DFT results

ordered Mg0.5Zn0.5S0.5Se0.5 (space group P3m1, No. 156), (11-20)-oriented surface, 12.1 Å film / GGA-PBE / surface energy: 0.29 J/m2
NiSi, (001) film, about 11 Å thick, with Ge for the outermost Si / GGA-PBE / workfunction: 4.45 eV
ordered Ta0.5Nb0.5WMo (space group Amm2, No. 38), (010)-oriented surface, 6.8 Å film / GGA-PBE / N(E) within ~0.2 eV of EF: 0.897 states/eV per atom
α-cristobalite-like CO2 (space group P4_12_12, No. 92), (100)-oriented surface, 4.1 Å film / GGA-PBE / average nearest-neighbor distance ⟨dNN⟩: 1.250 Å / distance between the top and bottom atomic planes of the slab: 5.185 Å / shortest interatomic distance d_min: 1.193 Å
ordered In0.5Al1.5O3 (space group R3, No. 146) / RPBE / calculated largest gap near EF: 3.644 eV / calculated occupied-unoccupied gap: 3.644 eV
TaP (space group P-6m2), (11-20) surface, 8.2 Å film / r²SCAN / workfunction: 4.15 eV
Sn3Se2S2O2, two-dimensional crystal / GGA-PBEsol / alloy formation energy referenced to the corresponding Sn3Se4S2 and Sn3S2O4 sheets: 24.54 meV atom⁻¹
AlCl3 (space group C2/m, No. 12), two-dimensional crystal, 1 layer / DFT-LDA / valence band maximum below the vacuum level: 8.07 eV
RuIr3O8 (space group Cmmm), neutral O vacancy (site 2 of 3), 24-atom cell / RPBE / N(E) within ~0.4 eV of EF: 0.491 states/eV per atom
ordered Ge0.5Si0.5O2 (space group C222_1, No. 20) / GGA-PBEsol / unit-cell parameter a: 7.074 Å / cell length b: 7.079 Å / cell length c: 7.014 Å
wurtzite InP / GGA-PBE / mean atomic volume: 26.5 A^3/atom [experimental value: InP (F-43m): volume = 25.27 Å³/atom (diffraction)]
Si, (110)-oriented surface, 9.7 Å film, hydrogen-capped / HSE / calculated bandgap: 1.74 eV [experimental value: bulk Si (diamond cubic, Fd-3m): band gap = 1.12 eV (300 K, absorptance spectroscopy with Tauc analysis)]
Ni, (111)-oriented film, about 14 Å thick, with Fe for the outermost Ni / DFT-LDA (remark: doubtful) / net magnetization: 1.03 μB per atom
In3Ga2As4Sb (space group Imm2), (100) surface, 8.5 Å film / MACE-MPA-0 (machine-learned potential) / surface energy: 0.43 J/m2
NbTaO5 (space group Pmn2_1, No. 31), N incorporated on the O sublattice (N_O) (next to 2 Ta), 10% N / DFT-LDA / total magnetic moment per cell: 1 μ_B / maximum atom-resolved spin moment: 0.587 μ_B
wurtzite ZnS (space group P63mc), neutral Zn vacancy, 36-atom cell / PBE+D4 / calculated largest gap near EF: 2.311 eV / calculated occupied-unoccupied gap: 0.000 eV [experimental value: undoped ZnS (2H, P63mc): band gap = 3.91 eV (2 K, gap at Gamma)]
GeSb2Se2Te2 (space group R3m, No. 160), neutral Se vacancy (V_Se) (next to 3 Sb), 28-atom cell / rev-vdW-DF2 / average outward displacement of the defect's nearest neighbors: -0.070 Å / displacement d_max of the most displaced host atom: 0.152 Å
3R-MoSSe (space group R3m) / PBE+D3(BJ) / mean atomic volume: 18.3 A^3/atom
BiSb3Se3Te3 (space group Cm, No. 8), two-dimensional crystal, 2 layers / PBE+D3(BJ) (remark: doubtful) / conduction band minimum below the vacuum level: 4.89 eV
ordered HfS0.75Se1.25, two-dimensional crystal / GGA-PBE (remark: doubtful) / average electron effective mass: 0.37 m0
NaLiNb2O6 (space group R3), Mg substituting for Li, 1 in 4 / GGA-PBE / unit-cell parameter a: 5.390 Å / cell length c: 14.00 Å / avg. dopant–NN distance (6 neighbors): 2.172 Å / relative change in mean atomic volume: -0.550 %
AlInO3 (space group R3c, No. 161) / LAK / average electron effective mass: 0.32 m0
simple cubic Ge (space group Pm-3m), (111) surface, 9.2 Å film / SevenNet-0 (machine-learned potential) / surface energy: 0.43 J/m2 [experimental value: Ge (Fd-3m): surface energy = 1.06 J/m² ((111) face, specific surface energy of cleavage plane, near liquid nitrogen temperature)]
ordered WSe1.5S0.5 (space group Cm, No. 8), two-dimensional crystal, 2 layers / DFT-LDA / average electron effective mass: 0.43 m0